{"compound": "gamma-ZrH", "method": "DFT (PBE)", "lattice parameter a [angstrom]": 3.229, "c [angstrom]": 5.024, "D_calc [g/cm^3]": 5.848, "average nearest-neighbor distance [angstrom]": 2.046, "shortest nearest-neighbor distance [angstrom]": 2.046, "experimental value": "a = 3.243, c = 4.948 Å (diffraction)"}
{"compound": "Cd2PCl", "space_group": "P3m1", "method": "PBE+D3(BJ)", "lattice parameter a [angstrom]": 4.316, "c [angstrom]": 6.850}
{"compound": "Mo2Se3Te", "space_group": "No. 25", "system": "arsenic-for-selenium substitution (site 1 of 3), 16.7% As", "method": "PBE+D3(BJ)", "lattice parameter a [angstrom]": 3.349, "b [angstrom]": 12.63, "c [angstrom]": 5.791, "avg. dopant–NN distance (3 neighbors) [angstrom]": 2.539, "relative change in mean atomic volume [%]": -2.308}
{"compound": "PdBiSb", "space_group": "No. 2", "method": "DFT (PBE)", "lattice parameter a [angstrom]": 4.230, "b [angstrom]": 5.587, "c [angstrom]": 6.804, "D_calc [g/cm^3]": 9.719, "average nearest-neighbor distance [angstrom]": 2.806, "shortest nearest-neighbor distance [angstrom]": 2.761}